C3H5N9 (P-1): theory against experiment

Volume
- calculated, PET-MAD-S 1.6+D3(BJ) (machine-learned potential): 9.639 Å³/atom
- calculated, r²SCAN+D3(BJ)-ATM: 9.693 Å³/atom
- calculated, r²SCAN+D3(BJ): 9.579 Å³/atom
- calculated, r²SCAN+rVV10: 9.43 Å³/atom
- calculated, rVV10: 9.692 Å³/atom
- calculated, PET-OMAD-S+D3(BJ) (machine-learned potential): 9.498 Å³/atom
- calculated, PET-OMat-S+D3(BJ) (machine-learned potential): 9.899 Å³/atom
- calculated, HSE06+D3: 9.833 Å³/atom
- expt.: 9.92 Å³/atom (150 K, diffraction)